* KBH4 [P42/nmc]: optB88-vdW mean atomic volume 11.7 A^3/atom [experiment: volume 12.01 Å³/atom (diffraction)]
* B2 TlCl: optB86b-vdW mean atomic volume 27.7 A^3/atom [experiment: volume 29.68 Å³/atom (diffraction)]
* half-Heusler ZrNiSn [#216]: optB86b-vdW mean atomic volume 19.0 A^3/atom [experiment: volume 19.04 Å³/atom (diffraction)]
* monoclinic WO2 [#14]: r2SCAN+D3 mean atomic volume 11.0 A^3/atom [experiment: volume 11.09 Å³/atom (diffraction)]
* CrB-type ZrPd: revTPSS mean atomic volume 18.5 A^3/atom
* GdPd3 [Pm-3m]: PBE mean atomic volume 17.9 A^3/atom [experiment: volume 16.98 Å³/atom (diffraction)]
* filled skutterudite CeFe4P12 [Im-3]: AM05 mean atomic volume 13.3 A^3/atom
* BaGa4Se7 [#7]: B3LYP mean atomic volume 29.1 A^3/atom [experiment: volume 26.01 Å³/atom (93 K, diffraction)]
* orthorhombic BaBr2 [#62]: rVV10 mean atomic volume 34.3 A^3/atom [experiment: volume 33.90 Å³/atom (diffraction)]
* BaTe4O9 [#15]: r2SCAN0 mean atomic volume 16.9 A^3/atom [experiment: volume 16.88 Å³/atom (293 K, diffraction)]
* skutterudite EuRu4Sb12: PBEsol mean atomic volume 23.4 A^3/atom
* millerite (NiS) [#160]: RPBE mean atomic volume 14.3 A^3/atom [experiment: volume 14.02 Å³/atom (diffraction)]